Benchmark for K2CrO4 (Pnma)

Bulk modulus: calculated: r²SCAN+rVV10 34 GPa | experiment: 26 GPa
Volume: calculated: LDA 15.1 Å³/atom; optB86b-vdW 16.43 Å³/atom; HSE06+D3 16.04 Å³/atom; vdW-DF3-opt2 16.28 Å³/atom; SCAN 16.23 Å³/atom; r2SCAN 16.52 Å³/atom; PBE0 17.15 Å³/atom; r²SCAN+rVV10 16.01 Å³/atom; PBE 17.64 Å³/atom; HSE06 17.19 Å³/atom; PBE+D3 16.79 Å³/atom; PBEsol 16.46 Å³/atom; BEEF-vdW 18.17 Å³/atom; vdW-DF2 17.46 Å³/atom | experiment: 16.84 Å³/atom (diffraction)
Formation energy: calculated: vdW-DF2 -2.35 eV/atom; LDA -2.257 eV/atom; r²SCAN+D3 -2.178 eV/atom; HSE06 -1.85 eV/atom; rVV10 -2.2 eV/atom; rev-vdW-DF2 -2.168 eV/atom; HSEsol -1.905 eV/atom; PBE0 -1.858 eV/atom; revPBE+D3 -2.022 eV/atom; PBEsol -2.064 eV/atom; vdW-DF-cx -2.122 eV/atom; PBE -2.045 eV/atom; optB86b-vdW -2.187 eV/atom; r2SCAN -2.149 eV/atom | experiment: -333.4 kcal/mol, or -2.065 eV/atom (formation enthalpy, 291 K); -1403.7 kJ/mol, or -2.0783 eV/atom (formation enthalpy, 298 K); -331.2 kcal/mol, or -2.052 eV/atom (formation enthalpy, 298 K)
Static dielectric constant: calculated: r²SCAN+D4 6.91; revPBE+D3 7.83; HSE06+D3 6.94; PBE+D3 7.86; r2SCAN 7.14; r²SCAN+D3 6.72; r²SCANh 7.07; r²SCAN+rVV10 6.5; LDA 7.18; HSEsol 7.93; PBEsol 8.42; r²SCAN0 7.01; PBE0 8.76 | experiment: 7.31 (291 K, at 63 MHz, powder value converted to compact solid, high-frequency powder measurement)
Density: calculated: r²SCAN+rVV10 2.88 g/cm³; r2SCAN 2.79 g/cm³ | experiment: 2.732 g/cm³ (orthorhombic, 291 K); 2.7 g/cm³ (tarapacaite)